DFT results

Compound	Symmetry	Case	Functional	Remark	Formation energy from the elements [eV per atom]	measured
antifluorite Na2Se	Fm-3m	-	PET-OMAD-S (machine-learned potential)	-	-1.04	formation enthalpy -343 kJ/mol (cubic, 298 K)
Ge2BiSbTe5	Cm	-	GGA-PBE	-	-0.09	-
monoclinic CN$_5$Zr$_6$	C2/m	-	MACE-MPA-0 (machine-learned potential)	-	-1.63	-
monoclinic ordered Hf$_{0.25}$Zr$_{0.25}$Ti$_{0.5}$SiGe	P2	-	MS2	doubtful: it includes the strain energy of another functional's geometry	-0.47	-
SnGeF4	P21	sheet, 1 layer	rVV10	-	-2.27	-
trigonal Al$_3$Pt$_2$	P$\bar{3}$m1	-	PET-OMAD-S (machine-learned potential)	-	-0.98	formation enthalpy -475 kJ/mol (quoted from the de Boer and Pretorius compilations)
orthorhombic ordered Hf$_{0.5}$Zr$_{0.5}$SiO$_4$	C222	-	r²SCAN	-	-3.10	-
orthorhombic AgCa	Cmcm	-	GGA-PBE	-	-0.34	formation enthalpy -56 kJ/mol (alpha-TlI type, solution calorimetry)
γ-AlH$_3$	-	-	GGA-PBEsol	-	-0.01	formation enthalpy -7.1 kJ/mol (powder, DSC)
rhombohedral ordered In$_{0.5}$Ga$_{0.5}$P$_{0.5}$As$_{0.5}$	R3m	-	PBE+D3	doubtful: it includes the strain energy of another functional's geometry	-0.31	-
tetragonal ordered Ba$_{0.5}$Ca$_{0.5}$Cu$_2$O$_2$	I$\bar{4}$m2	-	GGA-PBE	-	-1.36	-
monoclinic Cs$_2$F$_2$GaH$_4$Li	C2/m	-	PET-MAD-S 1.6 (machine-learned potential)	-	-1.20	-